Simulation summary

When Hg₃K₂Ge₂S₈ [C2, monoclinic] is calculated with DFT-PBE, the lattice constant a is 9.840 Å, the lattice constant b is 8.676 Å, the lattice constant c is 9.878 Å, the density is 4.274 g/cm³, the mean distance to the nearest neighbour is 2.414 Å and the β of the conventional cell is 94.68 °. In the lab, it shows a = 9.595, b = 8.361, c = 9.664 Å (single crystal, 293 K, single-crystal X-ray diffraction, on the paper's own axes). In the lab, Hg3K2Ge2S8 (α, orthorhombic, Aea2) shows a density of 4.674 g/cm³ (from X-ray cell).